Simulation summary

According to PBEsol, MoW [Cmmm] has a volume per atom of 16 Å3/atom. At the PBE+D3(BJ) level, Si3P4 [P6_3/m] (pressurized to 1 GPa) shows a volume per atom of 21 Å3/atom. At the SevenNet-l3i5 (machine-learned potential) level, TiAl3O6 [R3] shows a volume per atom of 9 Å3/atom. At the PBE level, manganese selenide (MnSe) [I-4m2] shows a volume per atom of 24 Å3/atom. In the lab, MnSe (P63mc) shows a volume of 24.70 Å³/atom (diffraction). According to PBEsol, MoCrGe2S2 [P2/m] (-3% (001) biaxial strain) has a volume per atom of 17 Å3/atom. According to PET-OMat-S (machine-learned potential), cubic cadmium telluride has a volume per atom of 36 Å3/atom. When it is measured, the volume is 34.01 Å³/atom (diffraction). According to rev-vdW-DF2, barium oxide (BaO) [P4/nmm] (remark: doubtful) has a volume per atom of 21 Å3/atom. At the r2SCAN level, In2Ga3Al3N8 [Pm] (Pm order with 43% unlike pairs) shows a volume per atom of 12 Å3/atom. According to EAM (force field), AgAl3 [I4/mmm] has a volume per atom of 17 Å3/atom. According to PBEsol, tetragonal Mo5Si3 [I4/mcm] (+1.5% biaxial strain in the (110) plane) has a volume per atom of 14 Å3/atom. Experiment gives unstrained Mo5Si3 (I4/mcm) a volume of 14.17 Å³/atom (diffraction). At the PBEsol level, SnTi2O6 [C222] shows a volume per atom of 21 Å3/atom. According to MACE-MPA-0 (machine-learned potential), Si3CGe2 [P3m1] (+1% (0001) biaxial strain) has a volume per atom of 18 Å3/atom. At the revPBE level, BC2N [Pmm2] shows a volume per atom of 6 Å3/atom. According to PBEsol, cubic zirconia (pressurized to 4 GPa) has a volume per atom of 11 Å3/atom. In the lab, ZrO2 (Fm-3m) at ambient pressure shows a volume of 11.34 Å³/atom (diffraction). According to PBEsol, GdYbAl2O6 [P-3m1] has a volume per atom of 12 Å3/atom. At the GFN1-xTB (tight binding) level, ordered AlP0.5As0.25Sb0.25 [Pmm2] (-1% (010) biaxial strain) shows a volume per atom of 22 Å3/atom.